First-principles data

1. AgHgAsTe3 (Cc), compare: mixture: PBEsol V_PBEsol 27.78 Å^3/atom, formation energy calculated with the PBEsol functional -0.027 eV per atom
2. L21 Ru2MnSb: r2SCAN G 107 GPa, Young's modulus 274 GPa
3. CsIr(PO4)2 (C2/m): r2SCAN net spin moment 0.00 μB/atom
4. Li2MoO4 (lithium molybdate) (C2): r2SCAN net spin moment 0.00 μB/atom
5. Cs2GeI2Br4 (I4/mmm): r2SCAN calculated density 4.39 g/cc, energy relative to competing phases 25 meV/atom, crystal binding energy relative to isolated atoms 2.62 eV per atom
6. AuTe2Br (Cmcm): r2SCAN+rVV10 enthalpy of formation -0.18 eV per atom
7. Na2H2S3O10F2 (P21212): r2SCAN r2SCAN-calculated ε_inf 2.09
8. Cs2CuSb (Cmcm): mBJ theoretical offset of the smallest direct gap above Eg from the modified Becke–Johnson (mBJ) potential 0.11 eV
9. LiMn6Ga2Sn4 (P6/mmm): r2SCAN largest atomic magnetic moment 3.57 Bohr magnetons, magnetization 0.00 T, abs(P(EF)) 0.0 %, magnetic energy difference ΔE = E_other − EFM (lowest-energy other order) -43 meV per magnetic atom
10. FeAl3O6 (Pm): r2SCAN calculated density 3.71 g/cc, energy relative to competing phases 112 meV/atom, crystal binding energy relative to isolated atoms 6.04 eV per atom
11. TlPb2ScS4 (R-3m): r2SCAN+rVV10 K0 53 GPa
12. Cu2SiO4 (I-42m): r2SCAN K0 116 GPa
13. Rb2ZnSnTe4 (Fddd): r2SCAN+rVV10 enthalpy of formation -0.70 eV per atom
14. GdBrCl (P3m1): r2SCAN+rVV10 net spin moment 2.67 μB/atom
15. MgWO4 (magnesium tungstate) (Imm2): PBE calculated density 2.46 g/cc, energy relative to competing phases 38 meV/atom, crystal binding energy relative to isolated atoms 6.14 eV per atom [experiment: MgWO4 (P2/c): density 6.89 g/cm³]
16. Sr3SiO5 (tristrontium silicate) (P4/ncc): r2SCAN volume per atom 14.5 Å^3/atom [experiment: volume 14.45 Å³/atom (diffraction)]
17. Sc2SiI (P63/mmc): r2SCAN volume per atom 24.0 Å^3/atom
18. Pb4SiO4Br4 (P21/c): HSE06 theoretical minimum direct band gap 4.05 eV
19. Ta4Al3 (P6/mmm): r2SCAN calculated density 11.54 g/cc, crystal binding energy relative to isolated atoms 6.34 eV per atom, DOS at the Fermi level 0.68 per eV per atom
20. MnI2 (manganese(II) iodide) (Ibam): HSE06+D3 theoretical minimum direct band gap 4.10 eV, calculated density 4.61 g/cc [experiment: MnI2 (CdI2 type, P-3m1): density 5.01 g/cm³ (from X-ray lattice parameters, X-ray diffraction); MnI2 (P-3m1): band gap 4.4 eV (film, 1 layer, scanning tunnelling microscopy and spectroscopy)]
21. K4NaAs2 (R-3m): r2SCAN+rVV10 enthalpy of formation -0.47 eV per atom
22. TiAu2 (I4/mmm), no spin: r2SCAN G 40 GPa, Young's modulus 110 GPa
23. Ag2CuF6 (P21/c): r2SCAN largest atomic magnetic moment 1.02 Bohr magnetons, magnetization 0.10 T, abs(P(EF)) 100 %, magnetic energy difference ΔE = E_other − EFM (lowest-energy other order) 5 meV per magnetic atom
24. AcICl3 (P-1): HSE06 theoretical minimum direct band gap 2.90 eV
25. Cs2Ba4I9 (P-1): r2SCAN+rVV10 (remark: the magnetic order is undecided) net spin moment 0.07 μB/atom
26. Gd2In (P63/mmc): PBE K0 49 GPa
27. SrSn2As2 (R-3m): HSE06 net spin moment 0.00 μB/atom
28. BiCuOI2 (P4/nmm): r2SCAN+rVV10 enthalpy of formation -0.72 eV per atom
29. HfONH (Pnma): r2SCAN volume per atom 9.4 Å^3/atom
30. monoclinic ScOF (P21/c): r2SCAN enthalpy of formation -4.09 eV per atom
31. AgF4 (P21/c): PBE volume per atom 16.6 Å^3/atom
32. Cr6Be7 (R-3m): PBE enthalpy of formation -0.14 eV per atom